Calculated properties

According to PBEsol, tetragonal SrCdSb$_2$ (space group P4/nmm) has a highest zone-center phonon frequency of the computed cell of 156.2 cm⁻¹.

At the r2SCAN level, NbNi3 (space group P63/mmc) shows a D(E) averaged from about 0.4 eV below to about 0.4 eV above E$_F$ of 0.561 states/eV per atom.

Experimentally, BaNbO3 (Pm-3m) has a volume of 13.18 Å³/atom (diffraction). According to PBEsol, cubic perovskite BaNbO$_3$ has a volume of 13.6 Å^3/atom.

At the SevenNet-l3i5 (machine-learned potential) level, monoclinic SrIrRhB$_2$ (space group P2/c) (periodic 2/2 multilayer) shows a K$_0$ of 145 GPa.

According to r²SCAN+rVV10, Ge4 S1 Se1 Te2 (space group Pm) ((2+2) SL) has an onset of the high-absorption region (α ≥ 10/μm) of 1.182 eV, a 589 nm reflectivity of 44.29 %, a refractive index at a wavelength of 589 nm of 4.492, an imaginary refractive index (589 nm) of 1.445, a refractive index at a wavelength of 193 nm of 1.061 and an imaginary refractive index (193 nm) of 2.236.

At the HSE06 level, CoAgPtNiAl4 (space group Pmmm) (1 + 1 superlattice) shows a total magnetic moment per atom of 0.20 Bohr magnetons per atom.

At the SevenNet-0 (machine-learned potential) level, orthorhombic WPtRhCo (space group Ama2) (periodic 1/1 multilayer) shows a Debye characteristic temperature from elastic data of 261.3 K.

According to vdW-DF3-opt1, tetragonal Hf$_2$Zn (space group I4/mmm) has an enthalpy of formation of -0.18 eV per atom.

According to vdW-DF, hexagonal BaSi$_2$ (barium silicide) (space group P6/mmm) has a D(E) averaged from about 0.4 eV below to about 0.4 eV above E$_F$ of 0.575 states/eV per atom, a stiffness matrix element C11 of 44.14 GPa, a stiffness matrix element C12 of 48.04 GPa, a stiffness matrix element C13 of 25.72 GPa, a stiffness matrix element C33 of 84.78 GPa and a stiffness matrix element C44 of 35.00 GPa.

At the AM05 level, trigonal CVMo (space group P3m1) (periodic 1/1 multilayer) shows a D(E) averaged from about 0.4 eV below to about 0.4 eV above E$_F$ of 0.481 states/eV per atom.

According to PET-MAD-S 1.6 (machine-learned potential), tetragonal ZrTiSi (space group P4/nmm) (periodic 1/1 multilayer) has a Hill shear modulus of 48.47 GPa, a Young's modulus (Voigt–Reuss–Hill average) of 127.4 GPa, a stiffness matrix element C11 of 134.2 GPa, a stiffness matrix element C12 of 107.1 GPa, a stiffness matrix element C13 of 70.46 GPa and a stiffness matrix element C33 of 291.9 GPa.

At the PBEsol level, LaLuK2F8 (space group P4/mmm) (1 + 1 superlattice) shows an enthalpy of formation of -3.68 eV per atom.

According to LDA, orthorhombic TaCoMo (space group Imma) (periodic 1/1 multilayer) has a D(E) averaged from about 0.4 eV below to about 0.4 eV above E$_F$ of 1.177 states/eV per atom.

At the SevenNet-0 (machine-learned potential) level, tetragonal Sc$_2$Rh$_4$Ni$_2$BC (space group P4/mmm) (periodic 2/2 multilayer) shows an enthalpy of formation of -0.59 eV per atom.

At the N12-SX level, Rb2CuAuC4 (space group P4/mmm) (2 + 2 superlattice) shows a median optical transition energy of 6.105 eV.

According to HSE06, trigonal CaMgZn$_2$O$_2$S$_2$ (space group P3m1) (periodic 2/2 multilayer) has an enthalpy of formation of -1.78 eV per atom.

According to HSE06, orthorhombic BaIrS$_2$ (space group Cmcm) has a volume of 24.8 Å^3/atom.

According to r²SCAN+D3(BJ), a two-dimensional crystal of VSe$_2$H (parallel bilayer, Se-on-V stacking) has an ionization potential (IP) of 5.68 eV.

At the PBEsol level, orthorhombic Pt$_2$Ag$_5$Au$_5$ (space group Pmmm) (periodic 1/1 multilayer) shows a calculated electronic band gap of 0.00 eV.

According to WC, CoSn2 (space group I4/mcm) has a calculated electronic band gap of 0.00 eV.

According to r2SCAN, tetragonal Rh$_3$Ir (space group I4/mmm) has a volumetric mass density of 14.98 g/cm³, a nearest-neighbor distance averaged over all atoms of 2.697 Å, an a-axis length of 3.814 Å, a length of lattice vector c of 7.634 Å and a mean interatomic distance between iridium and its 12 nearest neighbouring atoms of 2.698 Å.

At the PET-MAD-S 1.6 (machine-learned potential) level, trigonal CsAlAsH (space group P3m1) shows a Hill shear modulus of 22.40 GPa, a Young's modulus (Voigt–Reuss–Hill average) of 55.61 GPa, a stiffness matrix element C11 of 81.59 GPa, a stiffness matrix element C12 of 22.25 GPa, a stiffness matrix element C13 of 19.98 GPa and a stiffness matrix element C33 of 46.47 GPa.

At the r2SCAN level, InGa3PNAs2 (space group Pm) (2 + 2 superlattice) shows a volumetric mass density of 5.356 g/cm³, a nearest-neighbor distance averaged over all atoms of 2.246 Å, an a-axis length of 7.723 Å, a length of lattice vector b of 3.855 Å, a length of lattice vector c of 10.81 Å and a β angle of the conventional unit cell of 90.15 degrees.

At the PET-MAD-S 1.6 (machine-learned potential) level, tetragonal CdZr$_3$ (space group I4/mmm) shows a volume of 22.3 Å^3/atom.